formula	symmetry	theory	remark	result	observed
TaNbCrRu	P4mm	BEEF-vdW	-	formation energy -0.25 eV/atom	-
Ba3Sc2Cu2O5S2	I4/mmm	HSE06	-	lattice constant a 4.135 Å; lattice constant c 27.28 Å; density 5.505 g/cm³; mean distance to the nearest neighbour 2.312 Å	a = 4.146 Å (powder XRD)
Ca2PtSe	P4/mmm	GGA-PBEsol	-	volume 24.6 Å³/atom	-
InGa5P4As2	P3m1	GFN1-xTB (tight binding)	without LO-TO splitting	highest zone-center phonon 349 cm-1	-
Mg2Hg2S3Se	R3m	r²SCAN	-	lowest optical phonon at the zone centre (negative if imaginary) 19.98 cm⁻¹	-
SrRhNiGa2	I-4m2	LDA (VWN)	-	density of states within about 0.2 eV of the Fermi level 0.407 states/eV per atom	-
Cd4TaNbN6	C2	r²SCAN	doubtful	mean electronic relative permittivity 7.594; long-wavelength refractive index (mean over directions) 2.756	-
LiScSTe	P3m1	LDA+SOC	-	hole mass (harmonic mean over directions) 0.236 m_e	-